Simulation summary

Al6P2AsSb3 [P3m1, trigonal]
functional: GW (G₀W₀@r2SCAN)
computed band gap: 1.23 eV

BiAg2NaCl6 [R3, rhombohedral]
functional: r2SCAN+rVV10
computed band gap: 3.21 eV

Cd2BeSSe2 [P3m1]
functional: HSE06
computed band gap: 1.98 eV

A15 Nb3Si [Pm-3n], +1% uniaxial strain along [110]
functional: TPSS
computed band gap: 0.00 eV
experiment: unstrained Nb3Si (A15, Pm-3n): band gap 0 eV (a metal, no gap)

Y4PNS2 [P2/m]
functional: HISS
computed band gap: 0.00 eV

ordered Cd0.25Zn0.75Se0.75Te0.25 [Cm, monoclinic], -1.5% [001] uniaxial strain
functional: MN12-SX
computed band gap: 1.30 eV

Ti2CSi MAX phase
functional: HSE06
computed band gap: 0.00 eV

NaLi2Se3S6 [Imm2]
functional: HSE06
computed band gap: 0.00 eV

GaAlTe2Se [Cmc21]
functional: DD-r2SCANH
computed band gap: 1.54 eV

In2RhAu [P4/mmm, tetragonal]
functional: PBEsol
computed band gap: 0.00 eV

InNi3 [I4/mmm, tetragonal]
functional: HSE06
computed band gap: 0.00 eV
experiment: InNi3 (P63/mmc): band gap 0 eV (a metal, no gap)

ordered Sc0.75In0.25N [I4/mmm, tetragonal]
functional: HSE03
computed band gap: 1.41 eV